DFT results

Compound	Space group	Case	Functional	Remark	Result	experiment
GaB5N5P	Cm	-	GFN1-xTB (tight binding)	-	atomic volume 12 Å³/atom	-
rock-salt CsCl	Fm-3m	-	GW (G0W0@LDA)	-	computed electronic band gap 7.7 eV	CsCl (CsCl type, Pm-3m): band gap 8.3 eV (mostly low-temperature values)
MnNiSe2	P-3m1	-	PBE+SOC	-	N(E) within ~0.2 eV of EF 0.445 states/eV per atom; mean carrier speed at the Fermi energy 3.384 10⁵ m/s; maximum spin magnetic moment on a single atom 3.506 Bohr magnetons	-
TlPt2S3	P-3m1	biaxial ε∥ = +1.5%, (0001) plane	PBE	-	cell parameter a 7.310 Å; unit-cell parameter c 6.105 Å; density 8.119 g cm⁻³; average nearest-neighbor distance 2.495 Å; distance from sulfur to the closest atom in its first coordination shell 2.366 Å; longest S bond length in the first coordination shell 2.434 Å	-
FeMo	Cmme	+2% axial strain in the [100] direction	LDA	-	N(E) within ~0.2 eV of EF 0.800 states/eV per atom; DOS spin polarization near EF -7.09 %; maximum spin magnetic moment on a single atom 2.146 Bohr magnetons	-
sodium tellurate(IV)	Pma2	+1.5% axial strain in the [100] direction	RPBE	-	computed electronic band gap 2.6 eV	-
PtZrS4	P2/m	+1.5% axial strain in the [010] direction	LDA	doubtful: it includes the strain energy of another functional's geometry	strain energy 4.008 meV atom⁻¹	-
Nb2SrBaO6	Fm-3m	-	MACE-MPA-0 (machine-learned potential)	-	longitudinal sound velocity vl (polycrystalline) 6.553 km s⁻¹; aggregate shear-wave velocity VS 3.468 km s⁻¹; Debye temperature from elastic constants 479.5 K	-
cubic CsSnI3	Pm-3m	-	PET-OMat-S (machine-learned potential)	-	atomic volume 50 Å³/atom	CsSnI3 (Pnma): volume 43.59 Å³/atom (300 K, diffraction)
cubic germanium(II) selenide	-	-	r²SCAN+rVV10	-	ΔHf -0.2 eV per atom	GeSe (Pnma): formation enthalpy -50.3 kJ/mol (298.15 K)
copper(I) gallium oxide	P3m1	-	PBE	-	ΔHf -1.0 eV per atom	-
Hf3Si3N8	C2	-	PBEsol	-	electron effective mass m* 0.63 m_0	-